Simulation summary

Crystal; Space group; System; Method; Remark; Result; expt.
Zr₂PdSi₂; #71; at 6 GPa; optB88-vdW; -; mean density of states in a window of roughly ±0.2 eV centred on EF 0.653 states/eV per atom; -
Rh₃Au₅; #119; -; r²SCAN; -; mean density of states in a window of roughly ±0.2 eV centred on EF 1.068 states/eV per atom; -
Ti₂Cu₃Ni; #65; same cell size and shape as Ti₂Cu₃Al; optB88-vdW; -; "mean density of states in a window of roughly ±0.2 eV centred on EF 0.972 states/eV per atom; spin polarization P close to the Fermi level 18.97 %; maximum site-projected spin moment 0.575 μB"; -
Ni₃B₂; #127; at 6 GPa; revTPSS; -; mean density of states in a window of roughly ±0.2 eV centred on EF 0.620 states/eV per atom; -
Pd₄Cd₃Ag₂; #71; -; v2-sregTM; -; mean density of states in a window of roughly ±0.2 eV centred on EF 0.322 states/eV per atom; -
VFe; #129; -; r²SCAN; doubtful; "mean density of states in a window of roughly ±0.2 eV centred on EF 0.470 states/eV per atom; mean Fermi velocity ⟨vF⟩ 4.213 10⁵ m/s; spin polarization P close to the Fermi level -6.07 %; maximum site-projected spin moment 2.432 μB"; VFe (Pm-3m): ordered moment 0.91 μB (for Fe, ordered alloy, average Fe moment)
Sn4GeSi3; Cm; -0.8% biaxial strain in the (001) plane; r²SCAN; -; "mean density of states in a window of roughly ±0.2 eV centred on EF 0.033 states/eV per atom; strain energy 1.364 meV atom⁻¹; mean in-plane normal stress in the tension-positive convention -0.947 GPa"; -
epsilon-Ag₃Sn; -; -; GGA-PBEsol; -; mean density of states in a window of roughly ±0.2 eV centred on EF 0.281 states/eV per atom; -
Ba2Pt4Sn3Bi; P-4m2; -; MS1; -; mean density of states in a window of roughly ±0.2 eV centred on EF 0.475 states/eV per atom; -
AlB2-type VB₂; #191; (0001) biaxial strain, ε = -2.4%; WC; -; "mean density of states in a window of roughly ±0.2 eV centred on EF 0.423 states/eV per atom; mean Fermi velocity ⟨vF⟩ 4.825 10⁵ m/s; strain energy 22.14 meV atom⁻¹; mean in-plane normal stress in the tension-positive convention -19.46 GPa"; -
Sc5Ag4Sn; P4/mmm; on the lattice of Sc5Ag4Al; r²SCAN; doubtful: the average over energy may be far from the value at the Fermi level itself, and can even change the other way; mean density of states in a window of roughly ±0.2 eV centred on EF 0.772 states/eV per atom; -
Cu6Ge; R-3m; at 4 GPa; mBEEF; -; mean density of states in a window of roughly ±0.2 eV centred on EF 0.273 states/eV per atom; -
CrRh3; Pm-3m; +2.4% uniaxial strain along [111]; DFT-LDA; -; "mean density of states in a window of roughly ±0.2 eV centred on EF 1.019 states/eV per atom; mean Fermi velocity ⟨vF⟩ 4.595 10⁵ m/s; spin polarization P close to the Fermi level 36.89 %; maximum site-projected spin moment 1.880 μB"; -
YNi2; Fd-3m; -; HSE; -; mean density of states in a window of roughly ±0.2 eV centred on EF 0.292 states/eV per atom; -
WV2O6; C2; spins ferromagnetic; DFT-LDA; -; "mean density of states in a window of roughly ±0.2 eV centred on EF 0.660 states/eV per atom; spin polarization P close to the Fermi level 19.46 %; maximum site-projected spin moment 1.410 μB"; WV2O6 (P42/mnm): ordered moment 0.9 μB (for V, neutron powder diffraction)
Co₂TiCu₂; #166; -; GGA-PBEsol; -; "mean density of states in a window of roughly ±0.2 eV centred on EF 0.976 states/eV per atom; spin polarization P close to the Fermi level -6.13 %; maximum site-projected spin moment 0.161 μB"; -